monoclinic ZrTiVSe<sub>6</sub> in Cm by rVV10 -> volume 23.8 Å³ per atom
SrCaAs4O8 in Cm by rev-vdW-DF2 -> volume 16.2 Å³ per atom
D019 V3Sn in P63/mmc by r2SCAN -> volume 15.4 Å³ per atom; vs measured: volume = 15.99 Å³/atom (diffraction)
tetragonal Ti<sub>5</sub>C<sub>4</sub> in I4/m by r2SCAN -> volume 11.3 Å³ per atom
Ag2AlGaO4 in R-3m by LDA -> volume 11.1 Å³ per atom
tetragonal FeGa<sub>4</sub>Al in I4/mcm, uniaxial [110] strain of +2% by PBEsol -> volume 15.4 Å³ per atom
monoclinic C<sub>4</sub>H<sub>9</sub>NO<sub>4</sub>Se in Pc, at a pressure of 1.5 GPa by HSE06+D3(BJ) -> volume 9.1 Å³ per atom
orthorhombic InGa<sub>6</sub>As<sub>5</sub>P<sub>2</sub> in Imm2 by PBEsol -> volume 22.6 Å³ per atom
C6H4BCl3N2Se in C2/m, at 1.5 GPa by r2SCAN+D3(BJ) -> volume 12.9 Å³ per atom; vs measured: C6H4BCl3N2Se (C2/m) at ambient pressure: volume = 14.43 Å³/atom (296 K, diffraction)
orthorhombic Pb<sub>2</sub>GeCdTe<sub>4</sub> in Cmmm by PET-OMat-S (machine-learned potential) -> volume 32.0 Å³ per atom
hexagonal CsHfI<sub>3</sub> in P6<sub>3</sub>/mmc by MACE-MPA-0 (machine-learned potential) -> volume 41.9 Å³ per atom
Ag3AuTe2 in #214 by r2SCAN -> volume 23.9 Å³ per atom; vs measured: volume = 23.30 Å³/atom (diffraction)